First-principles data

[GGA-PBEsol] NaLiZrF6 in P312: volume = 12.5 Å³/atom
[r²SCAN] barium iridium trioxide (BaIrO3) in P63/mmc, #194: volume = 14.6 Å³/atom [experimental value: BaIrO3 (Pm-3m): volume = 13.79 Å³/atom (diffraction)]
[r²SCAN+rVV10] C2N2S in Cmce, #64: volume = 19.2 Å³/atom [experimental value: C2N2S (Pbca): volume = 18.88 Å³/atom (diffraction)]
[TPSS] Os2Al3Ga in C2, #5: volume = 14.0 Å³/atom
[GGA-PBEsol] Ag4SiGeS6 in P1, #1: volume = 20.9 Å³/atom
[LAK] Cd4SnSiO8 in P2/m, #10, under 4.5 GPa pressure: volume = 11.9 Å³/atom
[r²SCAN] InGa6Sb7 in R3m: volume = 29.8 Å³/atom
[r²SCAN] Mg2Cr2O7 in C2/m, #12, FM configuration (remark: doubtful: the cell isn't fully relaxed): volume = 11.8 Å³/atom
[GGA-PBEsol] Hf4NbCrN6 in Amm2, #38 (remark: doubtful: two programs disagree under PBEsol): volume = 11.0 Å³/atom
[MEAM (force field)] FeCo7 in Fm-3m, -2% biaxial strain in the (001) plane: volume = 11.0 Å³/atom
[GGA-PBEsol] FeAu7 in I4/mmm, #139: volume = 16.5 Å³/atom
[r²SCAN] Zr8In4Al3Ga in I4/mmm: volume = 20.5 Å³/atom
[GGA-PBEsol] HfTiW2C3 in Cm, #8: volume = 11.8 Å³/atom
[GGA-PBEsol] dimolybdenum trioxide (Mo2O3) in R-3c, #167, uniaxial [11-20] strain of +2%: volume = 10.4 Å³/atom
[r²SCAN] Sc2CoSnGe in C2/m, #12: volume = 18.5 Å³/atom
[PET-MAD-S 1.6 (machine-learned potential)] CuAgAl2Te4 in C2, #5: volume = 29.0 Å³/atom